Computed values

formula, symmetry, system, functional, remark, result, observed
orthorhombic ordered Ga0.375Al0.625P, Amm2, "substitutional Si on the Ga site (site 2 of 2), 1/6 substitution", PBEsol+D3(BJ), -, calculated width of the largest electronic gap close to E_F 1.223 eV; calculated gap between the highest occupied and lowest unoccupied levels 0.000 eV, -
orthorhombic CaPdO3, Cmcm, "neutral antisite Pd on the Ca sublattice, 30 atoms/cell", HSE06, -, calculated width of the largest electronic gap close to E_F 1.732 eV; calculated gap between the highest occupied and lowest unoccupied levels 1.732 eV; total spin moment per cell 2 Bohr magnetons; maximum local spin moment 1.290 Bohr magnetons, -
GaAl3P2As2, Amm2, -, B1WC, -, calculated width of the largest electronic gap close to E_F 1.929 eV; calculated gap between the highest occupied and lowest unoccupied levels 1.929 eV, -
Sr6ZrO8, Fm-3m, "S substituting for O (6-fold site), 12.5% S", DD-RSH-CAM, -, calculated width of the largest electronic gap close to E_F 6.186 eV; calculated gap between the highest occupied and lowest unoccupied levels 6.186 eV, -
α-B2O3, P3121, "neutral O vacancy (site 2 of 2), 45-atom cell", r²SCAN, -, calculated width of the largest electronic gap close to E_F 5.888 eV; calculated gap between the highest occupied and lowest unoccupied levels 5.888 eV, "undoped B2O3 (α, hexagonal, P3121): band gap = 9.0 eV"
monoclinic In2Sn3S7, P2_1/m, "neutral Sn-site vacancy (site 1 of 3), 48 atoms/cell", r²SCAN, -, calculated width of the largest electronic gap close to E_F 0.492 eV; calculated gap between the highest occupied and lowest unoccupied levels 0.384 eV, -
gallium(II) selenide, -, 2D sheet, WC, -, calculated width of the largest electronic gap close to E_F 1.900 eV; calculated gap between the highest occupied and lowest unoccupied levels 1.900 eV, -
Li2TaNbO6, Pmm2, "F substituting for O (next to 1 Nb), 1 in 18", r²SCAN, -, calculated width of the largest electronic gap close to E_F 2.384 eV; calculated gap between the highest occupied and lowest unoccupied levels 0.000 eV, -
HfZr3O8, I-42m, -, AM05, -, calculated width of the largest electronic gap close to E_F 4.088 eV; calculated gap between the highest occupied and lowest unoccupied levels 4.088 eV, -
rhombohedral ZnAl2SnO6, R3, -, HSE06, -, calculated width of the largest electronic gap close to E_F 4.556 eV; calculated gap between the highest occupied and lowest unoccupied levels 4.556 eV, -
tetragonal BZO, I4/mcm, "substitutional Ca on the Zr site, 25% Ca doping", TASK, -, calculated width of the largest electronic gap close to E_F 4.349 eV; calculated gap between the highest occupied and lowest unoccupied levels 0.000 eV, "undoped BaZrO3 (Pm-3m): band gap = 4.93 eV (powder, diffuse reflectance)"
rhombohedral LaFeAl2O6, R3, -, WC, not the ground state; doubtful, calculated width of the largest electronic gap close to E_F 1.520 eV, -